First-principles data

As measured, Pr2O3 (P-3m1) has a band gap of 3.8 eV (hexagonal). HSE06+D3 predicts that hexagonal Pr$_2$O$_3$ (remark: 4f levels left out) has a theoretical band gap of 5.2 eV.

In the lab, Na2In2GeSe6 (Cc) shows an optical gap of 2.47 eV (at an unstated temperature). B3LYP predicts that Na$_2$In$_2$GeSe$_6$ (#9) (geometry optimized at the r²SCAN+rVV10 level) has a theoretical band gap of 2.7 eV.

hybrid DFT (HSE06) gives RbAg2SbS4 (P3221) (on the r2SCAN+rVV10 structure) a theoretical band gap of 1.7 eV.

r²SCAN0 gives CsLu$_7$Se$_{11}$ (#64) (geometry optimized at the r²SCAN+rVV10 level) a theoretical band gap of 3.2 eV.